Task: estimate the PBEsol+D3(BJ) result for Na2ZnGeTe4 [I-4, #82].
Answer: computed smallest direct gap 1.198 eV

Q: What does optB88-vdW give for Pd3Cu [Pmmm, #47]?
A: The computed electronic band gap is 0.0 eV.

Task: estimate the M06-SX result for Ca2TiO4 [I4/mmm, #139].
Answer: computed electronic band gap 4.0 eV

Task: estimate the DFT-LDA result for Sb2Ge2O7 [C2/m] (at 12 GPa).
Answer: atomic volume 11 Å³ per atom

When unstrained SnO2 (rutile, P42/mnm) is measured, the highest zone-centre phonon is 782 cm⁻¹ (single crystal, B2g, Raman active).
Task: estimate the PET-OMAD-S+D3(BJ) (machine-learned potential) result for rutile SnO2 [P42/mnm] (+3% biaxial strain in the (100) plane) (remark: without LO-TO splitting).
Answer: highest optical phonon frequency at Γ 719 1/cm

Q: What does r2SCAN+SOC give for Ta5NbRu2 [I4/mmm, #139]?
A: The enthalpy of formation is -0.3 eV per atom.

Task: estimate the rVV10 result for Ga8TeSe7 [P3m1, #156] (+1.5% [11-20] uniaxial strain).
Answer: atomic volume 27 Å³ per atom

Task: estimate the vdW-DF-cx result for Na2PbCdCl6 [R3].
Answer: computed electronic band gap 3.4 eV

Task: estimate the DFT-LDA result for TaNbZn2 [P4/mmm, #123] (remark: doubtful).
Answer: average Fermi velocity 5.645 10⁵ m/s

Task: estimate the DFT (PBEsol) result for Be3CdSeTe3 [R3m, #160] (in the unit cell of Be3ZnSeTe3).
Answer: lowest optical phonon frequency at Γ (imaginary shown as negative) 26.91 1/cm

Q: What does HSE06 hybrid DFT give for CsRb2MgBr5 [Immm, #71] (-0.75% biaxial strain parallel to (100))?
A: The computed electronic band gap is 5.0 eV.

Q: What does r2SCAN meta-GGA give for Li2GeS3 [Cc]?
A: The Voigt–Reuss–Hill shear modulus is 17.34 GPa, the isotropic Young's modulus in the Voigt–Reuss–Hill (VRH) scheme is 44.87 GPa, the Voigt-Reuss-Hill Poisson ratio ν_VRH is 0.294, the polycrystalline P-wave velocity is 4.887 km/s and the polycrystalline shear wave velocity is 2.639 km/s.

Task: estimate the PET-OMAD-S (machine-learned potential) result for In2GaP2As [P3m1].
Answer: orientation-averaged phonon thermal conductivity at 300 K 17.50 W/m-K, phonon thermal conductivity perpendicular to the c-axis at 300 K 18.39 W/m-K, c-axis lattice thermal conductivity at 300 K 15.73 W/m-K and κ_l,avg (300 K, no isotope scattering) 17.61 W/m-K

Q: What does HSE06 hybrid DFT give for Ti2ZnN MAX phase (-1% biaxial strain parallel to (0001)) (remark: without LO-TO splitting)?
A: The highest optical phonon frequency at Γ is 644 1/cm.

Experiment gives Bi3S3O2 (I4/mmm) a volume of 20.31 Å³/atom (diffraction).
Q: What does r2SCAN+D3(BJ)-ATM give for Bi3S3O2 [I4/mmm]?
A: The atomic volume is 21 Å³ per atom.

Task: estimate the MGGAC result for WRhO4 [Cmmm, #65] (in the unit cell of WCrO4).
Answer: N(E) within ~0.4 eV of E_F 0.156 states/eV per atom